Calculated properties

ordered AlAs0.875Sb0.125 (Pmm2) | DFT-PBEsol (remark: doubtful) | hole effective mass (harmonic mean over directions) 0.253 m₀
Ge2 Si1 (I-4m2) | rev-vdW-DF2 | hole effective mass (harmonic mean over directions) 0.088 m₀
Au1 Cs1 Se1 (Cmcm), (001) in-plane biaxial strain of +1.5% | DFT-r2SCAN | hole effective mass (harmonic mean over directions) 0.879 m₀ | strain energy 1.250 meV per atom | half-trace of the in-plane stress tensor (compression negative) 0.383 GPa
ordered W0.5Mo0.5O3 (P4cc) | DFT (LDA) (remark: doubtful) | hole effective mass (harmonic mean over directions) 1.790 m₀
ordered W0.5Mo0.5Se0.5S0.5Te (P3m1), +1.6% strain along the [11-20] axis, no transverse cell relaxation | rev-vdW-DF2 | hole effective mass (harmonic mean over directions) 1.017 m₀ | strain energy 2.614 meV per atom | applied uniaxial stress (σ > 0 for tension) 2.466 GPa
O3 Sn1 Zn1 (R32) | LDA+U | hole effective mass (harmonic mean over directions) 1.734 m₀ | G_VRH 63.16 GPa | Hill-averaged Young's modulus 170.3 GPa | elastic tensor component C11 299.8 GPa | elastic tensor component C12 167.6 GPa
ordered W0.25Mo0.75S0.75Se1.25 (P3m1), (0001) in-plane biaxial strain of -1.5% | GFN1-xTB (tight binding) (remark: doubtful: it relaxed to a cell whose proportions differ from the given one's by over 8%) | hole effective mass (harmonic mean over directions) 1.189 m₀ | strain energy 4.813 meV per atom | half-trace of the in-plane stress tensor (compression negative) -2.792 GPa
rock salt BaSe, under 0.5 GPa pressure | DFT-PBEsol | hole effective mass (harmonic mean over directions) 0.457 m₀ | temperature of fusion (T_fus) 2183 K [observed: BaSe (Fm-3m) at ambient pressure: melting point = 2103 K]
In1 K1 Te2 (I4/mcm) | DFT (LDA) | hole effective mass (harmonic mean over directions) 0.528 m₀
KNaBr2 (P-3m1), on the lattice of KAgBr2 | DFT-PBEsol | hole effective mass (harmonic mean over directions) 1.023 m₀
Al2 N4 Sc1 Y1 (Pmm2), (001) in-plane biaxial strain of -1% | DFT-PBE | hole effective mass (harmonic mean over directions) 0.427 m₀ | strain energy 3.164 meV per atom | half-trace of the in-plane stress tensor (compression negative) -4.530 GPa
In2PCl (R3m) | rev-vdW-DF2 (remark: doubtful) | hole effective mass (harmonic mean over directions) 1.075 m₀
Cl6 Ge1 Zr1 (P-31m) | rev-vdW-DF2 | hole effective mass (harmonic mean over directions) 0.887 m₀
Al1 Bi1 Fe2 O6 (R3), +1.5% strain applied along the [0001] axis | SCAN | hole effective mass (harmonic mean over directions) 1.471 m₀ | maximum local spin moment 3.967 Bohr magnetons
Pb1 S2 Zn1 (P-6m2) | rev-vdW-DF2 | hole effective mass (harmonic mean over directions) 1.364 m₀
Cr2 O4 Zn1 (I41/amd) | DFT-PBEsol | hole effective mass (harmonic mean over directions) 2.317 m₀ | maximum local spin moment 2.698 Bohr magnetons
alpha-GeS | rev-vdW-DF2 | hole effective mass (harmonic mean over directions) 0.448 m₀ [observed: hole mass = 2.44 m_e (orthorhombic layered, along c, 77 K, ARPES)]
In4AlP4As (Cm) | PBEsol+D3 | hole effective mass (harmonic mean over directions) 0.166 m₀
As2 Ga3 In4 P5 (R3m) | PW91 (remark: doubtful: the gap is so narrow that the bands may be inverted) | hole effective mass (harmonic mean over directions) 0.061 m₀
Na3K2F5 (R-3m) | revPBE+D3(BJ) | hole effective mass (harmonic mean over directions) 3.284 m₀
Cs2AgSbCl6 double perovskite (Fm-3m) | PBEsol+D3(BJ) | hole effective mass (harmonic mean over directions) 0.337 m₀
I2 S1 Sb2 Se1 (Pmn21), -2.4% strain applied along the [010] axis | PBE+D3(BJ) | hole effective mass (harmonic mean over directions) 0.959 m₀ | strain energy 1.666 meV per atom | applied uniaxial stress (σ > 0 for tension) -0.736 GPa
GeSc4Te7 (P-3m1) | DFT-PBEsol | hole effective mass (harmonic mean over directions) 0.374 m₀
ordered Sn0.0625Si0.4375Ge0.5 (Cm), (100) in-plane biaxial strain of +1.2% | DFT (LDA) (remark: doubtful: the gap is so narrow that the bands may be inverted) | hole effective mass (harmonic mean over directions) 0.097 m₀